Calculated properties

Experiment gives FeO(OH) (Pmn21) a volume of 8.19 Å³/atom (diffraction). According to DFT-PBE, ε-iron oxyhydroxide has an average volume per atom of 8.4 Å3/atom. At the DFT-r2SCAN level, BaGe2Ir2 (I4/mmm, no. 139) shows an average volume per atom of 21.4 Å3/atom. At the DFT-r2SCAN level, Rh6Si2B (P-62m) shows an average volume per atom of 12.4 Å3/atom. At the DFT-r2SCAN level, ScMn6Ga2Sn4 (P6/mmm) shows an average volume per atom of 18.1 Å3/atom. According to DFT-r2SCAN, Cu2EuNi3 (P6/mmm, no. 191) has an average volume per atom of 14.1 Å3/atom. At the r²SCAN+U level, Ba4Co6O13 (I-43m, no. 217) shows an average volume per atom of 18.2 Å3/atom. According to DFT-r2SCAN, Co9H (Immm) has an average volume per atom of 10.0 Å3/atom. According to r²SCAN+rVV10, CuInMn2Te4 (I-42m, no. 121) has an average volume per atom of 30.2 Å3/atom. According to r²SCAN+rVV10, I3NaPd (P2/m, no. 10) has an average volume per atom of 38.5 Å3/atom. According to r²SCAN+U, CuVF7 (P21/m) has an average volume per atom of 13.8 Å3/atom. According to DFT-r2SCAN, ScSe2Ti (P-3m1, no. 164) has an average volume per atom of 19.8 Å3/atom. At the r²SCAN+U level, MnScO3 (P21/c) shows an average volume per atom of 10.5 Å3/atom. At the DFT-r2SCAN level, Al2Pt2Rb (I4/mmm, no. 139) shows an average volume per atom of 23.7 Å3/atom. According to r²SCAN+rVV10, Ge2O6Po (C2/c, no. 15) (spin polarisation off) has an average volume per atom of 11.2 Å3/atom. At the DFT-r2SCAN level, Li2MgF4 (I4/mmm) shows an average volume per atom of 9.6 Å3/atom. According to DFT-r2SCAN, C2InMn6Zn (Fm-3m, no. 225) has an average volume per atom of 13.1 Å3/atom.